Simulation summary

Sr₂CdSn₃ (Cm) was studied in vdW-DF-cx, where its N(E) within ~0.2 eV of EF equals 0.400 states/eV per atom.
Within PET-OMat-S (machine-learned potential), Rh₂PtAl (P4/mmm) is found to have a compression modulus of 212 GPa.
ScTa₂Ga₄ (I4/mmm) was studied in PBEsol, where its lowest ω_opt(Γ) (< 0 if imaginary) equals 80.16 cm^-1, its phonon resistivity ρph perpendicular to c at room temperature equals 32.75 μΩ·cm, its phonon-limited resistivity along the c axis at room temperature equals 23.12 μΩ·cm, its EPC constant λ equals 0.336 and its electron mean free path at room temperature equals 6.598 nm.
Within r2SCAN, Pd₅In (P-6m2) (on the lattice of Ag5In) is found to have an average nearest-neighbor distance of 2.896 Å and an average distance from the Pd site to its 12 nearest neighbors of 2.970 Å.
VIn₃O₄Cl₄ (Fmm2) was studied in r²SCAN+D3(BJ), where its calculated density equals 4.451 g/cc, its average nearest-neighbor distance equals 2.197 Å, its a equals 6.986 Å, its unit-cell parameter b equals 7.952 Å, its c-axis length equals 16.15 Å and its average distance from the In site to its 4 nearest neighbors equals 2.181 Å.
Within PBEsol, CsRbZnTe (F-43m) is found to have a calculated direct band gap of 1.968 eV.
Within PBEsol, AlB₄N₄P (R3m) (+1.2% shear strain between [11-20] and [1-100]) is found to have a N(E) within ~0.2 eV of EF of 0.050 states/eV per atom, an E(ε) − E(0) of 0.482 meV atom⁻¹ and a shear stress of 1.880 GPa.
BaPb3S4 (Cmmm) (+1.6% uniaxial strain along [010]) was studied in r2SCAN, where its volume equals 28.6 Å3/atom.
Nb₂VAu₉ (P-3m1) was studied in r2SCAN, where its a equals 5.857 Å, its calculated density equals 15.64 g/cc and its average nearest-neighbor distance equals 2.912 Å.
Within LDA, MgLa₂ZrO₆ (R-3) is found to have a volume of 12.7 Å3/atom.
Within PBEsol, Al5PSb4 (I-4) (-2.4% biaxial strain in the (001) plane) is found to have a lowest ω_opt(Γ) (< 0 if imaginary) of 77.33 cm^-1, a mean κ_lat (T = 300 K) of 21.86 W/m-K, a κL (⊥ c, 300 K) of 21.20 W/m-K, a κph ∥ c at room temperature of 23.19 W/m-K and a mean phonon thermal conductivity κph at room temperature, excluding phonon-isotope scattering of 22.11 W/m-K.
epsilon-triiron nitride was studied in PBEsol, where its N(E) within ~0.2 eV of EF equals 0.859 states/eV per atom, its spin polarization P close to the Fermi level equals -33.15 % and its largest local spin magnetic moment μ_spin equals 1.886 μ_B. Measurements on it find an ordered moment of 2 μB (powder, for Fe, SQUID magnetometry).